A two-dimensional structure of Ga2SeS (double layer, 180° relative rotation, S facing a hollow of the other layer) was studied in PBE+D3(BJ), where its interlayer binding energy Eb of the two sheets equals 0.287 J/m². A two-dimensional structure of ZrS2 (2L, parallel, top-layer S over bottom-layer Zr) was studied in DFT (LDA), where its interlayer binding energy Eb of the two sheets equals 0.226 J/m². A sheet of PbGeSe2Te (two layers, parallel, Se over Pb) was studied in rVV10, where its length of lattice vector a equals 3.985 Å, its mean nearest-neighbour (NN) spacing equals 2.831 Å, its z_max − z_min of the atomic positions equals 17.96 Å and its distance between the centres of the two layers equals 10.21 Å. Within revPBE+D3(BJ), a two-dimensional structure of Bi2SeTe2 (bilayer, 0° twist, Te atop Te) is found to have a theoretical band-gap energy of 0.64 eV. Sn4CuAgNiCo in Pm (superlattice period 2 + 2) was studied in DFT-PBEsol, where its formation enthalpy equals -0.10 eV/atom. Al2GaInP4 in Pm (superlattice period 1 + 1) was studied in PBE+D3, where its directionally averaged hole effective mass (harmonic mean) equals 0.340 mₑ. A two-dimensional structure of InTe was studied in HSE06@PBE, where its E_vac − E_VBM equals 5.81 eV. Within PBE+D3(BJ), a two-dimensional structure of MoSSe (double layer, 180° relative rotation, S facing a hollow of the other layer) is found to have a theoretical Eg^dir of 1.063 eV. Within DFT-PBE, cubic GaAs is found to have a bulk modulus B0 of 61 GPa. Measurements on GaAs (F-43m) find a bulk modulus of 74.8 GPa (zincblende). Zr3Hf3C2N2 in Pm (superlattice period 1 + 1) was studied in DFT (LDA), where its density ρ equals 10.16 g/cm³, its mean nearest-neighbour (NN) spacing equals 2.231 Å, its length of lattice vector a equals 5.612 Å, its b-axis lattice constant equals 3.235 Å, its c-axis lattice parameter equals 7.982 Å and its angle between the a and c axes of the conventional cell equals 103.9 degrees. Within HSE06@PBE, Ca2TeSe in P4/nmm (4 + 4 superlattice) is found to have a theoretical band-gap energy of 2.35 eV. A two-dimensional structure of GaInTe2 (bilayer, 0° twist, Te atop Te) was studied in PBE+D3(BJ), where its length of lattice vector a equals 4.184 Å, its mean nearest-neighbour (NN) spacing equals 2.696 Å, its z_max − z_min of the atomic positions equals 14.73 Å and its distance between the centres of the two layers equals 9.394 Å. Pb4GeCSn2 in P3m1 (superlattice period 1 + 1) was studied in PET-OMAD-S (machine-learned potential), where its C44 equals 9.21 GPa, its polycrystalline Poisson's ratio ν (Hill average) equals 0.404, its polycrystalline longitudinal sound velocity equals 2.535 km s⁻¹, its transverse sound velocity vt of the polycrystalline aggregate equals 1.020 km s⁻¹ and its Debye temperature from elastic constants equals 109.0 K. A two-dimensional structure of IrO2 (2L, θ = 180°, O aligned over a deeper O atom) was studied in r2SCAN+rVV10, where its theoretical band-gap energy equals 0.00 eV. Within DFT-r2SCAN, SnPbCSi in Pm (2 + 2 superlattice) is found to have a V/N of 22.7 A^3/atom. PtNi4GeSi2 in Pmm2 (superlattice period 2 + 2) was studied in DFT-PBE, where its density ρ equals 9.283 g/cm³, its mean nearest-neighbour (NN) spacing equals 2.355 Å, its length of lattice vector a equals 2.883 Å, its b-axis lattice constant equals 13.62 Å, its c-axis lattice parameter equals 5.092 Å and its Ge–neighbour distance averaged over the 10 closest atoms equals 2.603 Å. Within DFT-PBE, NbTaAsP in Pm (superlattice period 2 + 2) is found to have a formation enthalpy of -0.80 eV/atom. Within DFT-r2SCAN, a two-dimensional structure of VS2 is found to have a theoretical band-gap energy of 0.46 eV. Within DFT-PBEsol, PtTiSiGe in Pm (superlattice period 1 + 1) is found to have a formation enthalpy of -0.60 eV/atom. LuCsSeS in P21/m (superlattice period 2 + 2) was studied in SevenNet-l3i5 (machine-learned potential), where its V/N equals 30.0 A^3/atom. Within r2SCAN+D3(BJ), BiLi2Ag in Fm-3m (remark: doubtful: the cell's symmetry or starting geometry may have kept it from a lower structure) is found to have a V/N of 18.1 A^3/atom. In the lab, BiLi2Ag (F-43m) shows a volume of 19.10 Å³/atom (diffraction). Ni2PtPdCo2 in P3m1 (superlattice period 1 + 1) was studied in DFT-PBEsol, where its theoretical band-gap energy equals 0.00 eV. CdI2-type CoTe2 was studied in DFT-PBEsol, where its electronic density of states near the Fermi level (within about 0.4 eV) equals 0.538 states/eV per atom. Within DFT-PBEsol, CoMnLa2Si2 in P-4m2 is found to have a V/N of 19.3 A^3/atom.